compound, space group, system, functional, remark, result, measured
"Pca2_1 Hf0.5Zr0.5O2:(La,Y) with 3.12% La and 3.12% Y on the cation sublattice and 1.56% charge-compensating V_O on the O sublattice", -, "stress-free, one quasi-random Hf15Zr15LaYO63 cell", HSE06, not checked against measurements, unit-cell parameter a 5.274 Å; lattice constant b 5.064 Å; lattice constant c 5.106 Å, -
"Gd-doped layered hexagonal GaN (16.7% of cation sites, layers held flat)", -, "clamped to the wurtzite phase's (0001) plane at -1% biaxial strain, one quasi-random Ga40Gd8N48 cell", r2SCAN, not checked against measurements, unit-cell parameter a 3.265 Å; lattice constant c 5.581 Å, -
wurtzite AlN with Gd on 25% of the cation sites, -, "stress-free, one quasi-random Al36Gd12N48 cell", r2SCAN, not checked against measurements, unit-cell parameter a 3.293 Å; lattice constant c 5.177 Å, -
wurtzite GaN with Sb on 33.3% of the cation sites, -, "stress-free, one quasi-random Ga32Sb16N48 cell", r2SCAN+rVV10, not checked against measurements, unit-cell parameter a 3.292 Å; lattice constant c 5.587 Å, -
anion-substituted WZ Al0.75Sc0.25N ([P] = 4.17% of anions), -, "stress-free, one quasi-random Al36Sc12P2N46 cell", PBEsol, not checked against measurements, unit-cell parameter a 3.257 Å; lattice constant c 5.027 Å, -
wurtzite-structure GaN with 25% of its cation sites occupied by In, -, "stress-free, one quasi-random Ga36In12N48 cell", HSE06, not checked against measurements, unit-cell parameter a 3.272 Å; lattice constant c 5.304 Å, -
B3V2, Cmcm, -, PBEsol, -, a-axis lattice constant 3.0009 Å; lattice parameter b 18.292 Å; lattice parameter c 2.9621 Å, "a = 3.06, b = 18.429, c = 2.984 Å (diffraction, on the paper's own axes)"
polar orthorhombic (Pca21) HfO2 with Ca on 3.12% of the cation sites and compensating vacancies on 1.56% of the O sites, -, "(001) film at +3% biaxial strain, one quasi-random Hf31CaO63 cell", r2SCAN+rVV10, not checked against measurements, unit-cell parameter a 5.392 Å; lattice constant b 5.172 Å; lattice constant c 4.983 Å, -
polar orthorhombic (Pca21) ZrO2 with N on 1.56% of the anion sites and F on 1.56% of the anion sites, -, "stress-free, Zr32O62NF cell", r2SCAN+rVV10, not checked against measurements, unit-cell parameter a 5.271 Å; lattice constant b 5.065 Å; lattice constant c 5.091 Å, -
rutile TiO2 with 1 Al for Ti and 1 interstitial H in 8 formula units, -, "lowest arrangement found, (001) film at +2% biaxial strain, space group P1, the ideal rutile cell's axes a ≤ b", PBEsol, not checked against measurements, cell parameter a 4.617 Å; lattice parameter b 4.741 Å; lattice parameter c 2.903 Å; Vf.u. 31.77 Å³; largest cell-angle deviation Δθ_max from 90° 0.8 °, -
AlB2-type B2Ti, -, -, PBEsol, -, a-axis lattice constant 3.017 Å; lattice parameter c 3.185 Å, "a = 3.03, c = 3.23 Å"
wurtzite Al0.75Sc0.25N with Be on 18.8% of the cation sites and compensating vacancies on 6.25% of the N sites, -, "stress-free, one quasi-random Al27Sc12Be9N45 cell", r2SCAN, not checked against measurements, unit-cell parameter a 3.245 Å; lattice constant c 4.822 Å, -
Si-doped polar orthorhombic ZrO2 (Pca2₁) with Si on 6.25% of cation sites, -, "(001) film at -3% biaxial strain, one quasi-random Zr30Si2O64 cell", r2SCAN+rVV10, not checked against measurements, unit-cell parameter a 5.147 Å; lattice constant b 4.897 Å; lattice constant c 5.167 Å, -
"Nd-doped layered hexagonal AlN (33.3% of cation sites, layers held flat)", -, "stress-free, one quasi-random Al32Nd16N48 cell", r2SCAN+rVV10, not checked against measurements, unit-cell parameter a 3.554 Å; lattice constant c 4.862 Å, -
polar orthorhombic (Pca21) ZrO2 with Co on 9.38% of the cation sites and compensating vacancies on 4.69% of the O sites, -, "stress-free, one quasi-random Zr29Co3O61 cell", r2SCAN+rVV10, not checked against measurements, unit-cell parameter a 5.236 Å; lattice constant b 5.051 Å; lattice constant c 5.106 Å, -
wurtzite-structure Al0.75Sc0.25N with 8.33% of its cation sites occupied by Ga, -, "(0001) film at -2% biaxial strain, one quasi-random Al32Sc12Ga4N48 cell", r2SCAN+rVV10, not checked against measurements, unit-cell parameter a 3.159 Å; lattice constant c 5.122 Å, -